Computed values

formula; space group; system; experiment; functional; remark; result
Sn2Rb2O3; R-3m; neutral Rb vacancy (VRb) (site 2 of 2), 28-site supercell; -; DFT (LDA); doubtful; "total magnetic moment per cell 0.004 μB; maximum spin magnetic moment on a single atom 0.000 μB"
Li2Si; R-3m; neutral Li vacancy (VLi) (13-fold site), 24-site supercell; -; revPBE; -; D(E) averaged from about 0.4 eV below to about 0.4 eV above EF 0.189 states/eV per atom
ScGaO3; R32; neutral Ga vacancy (VGa), 40-site supercell; -; DFT-PBEsol; -; "total magnetic moment per cell 2.999 μB; maximum spin magnetic moment on a single atom 0.344 μB"
AlN; -; substitutional Ge impurity at the Al site (GeAl), biaxial ε∥ = -0.5% on (0001), doping level 1/18; -; DFT-PBEsol; doubtful; total magnetic moment per cell 0.926 μB
Ti2GeSi3; C2; (100) surface, 8.5 Å film; -; DFT-PBE; -; vacuum work function 4.2 eV
Zn2CaSb2; P-3m1; -; volume 25.50 Å³/atom (diffraction); DFT-PBEsol; -; volume per atom 25 Å^3/atom
Al2Co(001) slab; I4/mmm; 16.6 Å slab; -; DFT-PBEsol; -; D(E) averaged from about 0.2 eV below to about 0.2 eV above EF 0.708 states/eV per atom
PdTeSe; P3m1; neutral Te vacancy (VTe), vs. pure elements, 27 atoms/cell; -; DFT-PBE; doubtful: it includes the strain energy of another functional's geometry; ΔEf 1.2 eV
W2TaN3; P-62c; -; -; DFT-PBEsol; -; D(E) averaged from about 0.4 eV below to about 0.4 eV above EF 0.456 states/eV per atom
iseite (Mo3Mn2O8); -; -; ordered moment 4.2 μB (for Mn, with the two Mn sites' moments constrained to be equal, at 2 K, by neutron diffraction, on a powder); DFT-PBEsol; "not the ground state; doubtful: this method may have relaxed the cell to another structure than the given one"; "D(E) averaged from about 0.4 eV below to about 0.4 eV above EF 0.239 states/eV per atom; spin polarization P close to the Fermi level 30.62 %; maximum spin magnetic moment on a single atom 4.328 μB"
portlandite CaH2O2; -; -; -; HSE06@PBE; -; computed smallest valence-to-conduction band gap at the same k-point 6.122 eV
CuAgTi4(110) slab; P4/mmm; 8.2 Å slab; -; r2SCAN+rVV10; -; vacuum work function 4.1 eV